formula, symmetry, case, lab value, functional, calculated energy gap [eV]
Hf2CN, "R-3m, No. 166", -3% equibiaxial strain in (0001), -, GGA-PBE, 0.00
Na2Ge2Cl3Br3, "P-4m2, No. 115", -, -, GGA-PBE, 0.28
H4MgZnO4, "C2/m, No. 12", in the H4MgCdO4 lattice, -, HSE06@PBE, 4.52
Zn2MgO3, "Cmc21, No. 36", +1.5% equibiaxial strain in (001), "Zn2MgO3 (alloy, P63mc): band gap = 3.99 eV (film, optical transmission)", LDA, 1.65
MoWSe4, "Pmmn, No. 59", under uniaxial strain of +1% in the [010] direction, "Mo0.5W0.5Se2 (monolayer, P63/mmc): optical gap = 1.65 eV (monolayer, 12 K, photoluminescence)", GW (G₀W₀@PBEsol), 1.15
TiZrSi4, "Amm2, No. 38", "-3.6% equibiaxial strain in (100), other strain components zero", -, LDA, 0.00
aluminium nitride, -, "two-dimensional structure, uniaxially strained by -1.6% along a shortest lattice vector", -, LDA, 3.00
Ga5P4As, "R3m, No. 160", "+1.6% [1-100] uniaxial strain, lateral dimensions fixed", "unstrained GaP0.8As0.2 (alloy, F-43m): band gap = 2.06 eV (polycrystal, indirect, photovoltaic and luminescence)", GGA-PBEsol, 1.10